Computed values

crystal  symmetry  system  experiment  theory  result
rhombohedral HfZrCN  R3m  neutral hydrogen interstitial, 28-atom cell  -  r2SCAN meta-GGA  density of states within about 0.4 eV of the Fermi energy 0.216 states/eV per atom
orthorhombic ZrN (zirconium nitride)  Immm  -  ZrN (Fm-3m): plasma energy 7.66 eV (film, 295 K, Drude-Lorentz fit to published optical spectra)  DFT (PBEsol)  density of states within about 0.4 eV of the Fermi energy 0.325 states/eV per atom; direction-averaged ω$_{p}$ 8.896 eV; directionally averaged resistivity–mean free path product 6.623 10⁻¹⁶ Ω m²